According to r²SCAN+rVV10, SnGe4Te5 in I4/m has a ΔH_f of -0.06 eV per atom.

According to r2SCAN, TiMnBe4 in F-43m has a ΔH_f of -0.30 eV per atom.

At the r2SCAN level, UFe2SiC in Cmcm (no spin) shows a ΔH_f of -0.20 eV per atom.

According to PBE, ScCo2 in Fd-3m (non-spin-polarized) has a ΔH_f of -0.34 eV per atom. When ScCo2 (Fd-3m) is measured, the formation enthalpy is -97.5 kJ/mol (give or take 0.022, by direct synthesis calorimetry).

At the r2SCAN level, Cs2SrTa2O7 in I4/mmm shows a ΔH_f of -2.96 eV per atom.

At the r2SCAN level, CrV2O4 in I41md shows a ΔH_f of -2.40 eV per atom.

At the r²SCAN+U level, FrFeF3 in C2/c shows a ΔH_f of -2.69 eV per atom.

At the PBE level, Tm3O4Br in Cmcm shows a ΔH_f of -3.38 eV per atom.

According to r2SCAN, Na2Mg6O7 in R-3m has a ΔH_f of -2.54 eV per atom.

At the r2SCAN level, Sr2MnRuO6 in I4/mmm shows a ΔH_f of -2.32 eV per atom.

According to r²SCAN+U, CaLaFe2O6 in R-3 has a ΔH_f of -2.54 eV per atom.

According to r²SCAN+rVV10, Cs2NaLuCl6 in R-3m has a ΔH_f of -2.51 eV per atom. In experiments on Cs2NaLuCl6 (ideal cryolite (elpasolite), cubic, Fm-3m), the formation enthalpy is -2390 kJ/mol (single crystal, 298 K, solution calorimetry with thermochemical cycle).

At the r²SCAN+D3 level, YOI in P4/nmm shows a ΔH_f of -3.04 eV per atom.

According to r2SCAN, BaYCuTe3 in Cmcm has a ΔH_f of -1.48 eV per atom.

According to r2SCAN, Hf2Pd2In in P4/mbm has a ΔH_f of -0.68 eV per atom.

At the r²SCAN+rVV10 level, FeAl2Cl8 in C2/m shows a ΔH_f of -1.64 eV per atom.

At the r²SCAN+U level, CuCo6O7 in C2/m shows a ΔH_f of -1.15 eV per atom.

According to r²SCAN+rVV10, CdRuBr6 in C2 has a ΔH_f of -0.60 eV per atom.

At the PBE level, SrOsH8 in Ccce shows a ΔH_f of -0.28 eV per atom.

At the r²SCAN+U level, HgFe2TaO6 in P-1 shows a ΔH_f of -1.95 eV per atom.

According to r2SCAN, RhTl in P63/mmc (non-spin-polarized) has a ΔH_f of 0.18 eV per atom.

According to r2SCAN, YZr3Co8In4 in Pm-3m has a ΔH_f of -0.26 eV per atom.

At the PBEsol level, LaCo4Tl4 in I4/m shows a ΔH_f of 0.24 eV per atom.

According to r2SCAN, LiRhAl2 in Fm-3m has a ΔH_f of -0.74 eV per atom.

According to r²SCAN+U, Na5Cu2Ni3O10 in C2/m has a ΔH_f of -1.28 eV per atom.

According to r²SCAN+rVV10, Sr2IrH5 in I4mm has a ΔH_f of -0.70 eV per atom.

At the r²SCAN+rVV10 level, HgAl2Te4 in P21/m shows a ΔH_f of -0.41 eV per atom.

According to r²SCAN+U, LiCaVO4 in Imma has a ΔH_f of -2.75 eV per atom.

At the PBE level, PaUTiO6 in Pc shows a ΔH_f of -3.26 eV per atom.

At the HSE06 level, Ag2FeSnS4 in I-42m shows a ΔH_f of -0.47 eV per atom. As measured, it has a formation enthalpy of -345.3 kJ/mol (powder, 298 K, solid-state EMF at 450-514 K).

At the r2SCAN level, Sr2GeP4 in Fdd2 shows a ΔH_f of -0.55 eV per atom.

According to HSE06+D3, VBr2 in P-3m1 has a ΔH_f of -1.44 eV per atom. Experiment gives it a formation enthalpy of -83 kcal/mol, or -1.2 eV/atom (CdI2 type, 298 K).